Calculated properties

β-Ag$_2$Te by DFT-LDA => bulk modulus B 79 GPa; vs experiment: bulk modulus = 66.48 GPa (monoclinic beta-Ag2Te, powder, 300 K, high-pressure XRD)
cubic TiC by GGA-PBEsol => bulk modulus B 271 GPa; vs experiment: bulk modulus = 240 GPa
YSc$_2$GaN$_4$ (R$\bar{3}$m), keeping the YSc$_2$InN$_4$ lattice by GGA-PBEsol => bulk modulus B 147 GPa
SnZrO$_3$ (Pm$\bar{3}$m), keeping the PbZrO$_3$ lattice by PET-OMAD-S (machine-learned potential) => bulk modulus B 156 GPa
W$_2$MoC$_2$Si (Amm2) by PET-MAD-S 1.6 (machine-learned potential) => bulk modulus B 267 GPa
Ga3AlO6 (R3) by GGA-PBE => bulk modulus B 207 GPa
GaIn$_2$Sb$_3$ (Cc) by SevenNet-l3i5+D3(BJ) (machine-learned potential) => bulk modulus B 42 GPa
Ta$_3$NbC$_4$ (Pm$\bar{3}$m) by GGA-PBEsol => bulk modulus B 339 GPa
Ga4Sb3Bi (P-4m2) by GGA-PBE => bulk modulus B 40 GPa
δ-NbN, keeping the HfN lattice by PBE+SOC => bulk modulus B 209 GPa; vs experiment: NbN (Fm-3m): bulk modulus = 319 GPa (on a polycrystal)
Ga$_5$PAs$_3$Sb (R3m) by GGA-PBEsol => bulk modulus B 66 GPa
Al5P3As2 (I-4m2) by GFN1-xTB (tight binding) => bulk modulus B 69 GPa
Co$_3$In$_2$Te$_2$ (R$\bar{3}$m) by PET-OMat-S (machine-learned potential) => bulk modulus B 71 GPa
NbTaC$_2$ (P4/mmm) by GGA-PBEsol => bulk modulus B 334 GPa
Zr$_3$C (R$\bar{3}$c) by GGA-PBEsol => bulk modulus B 130 GPa
AgSbO$_3$ (Fd$\bar{3}$m) by GGA-PBE => bulk modulus B 123 GPa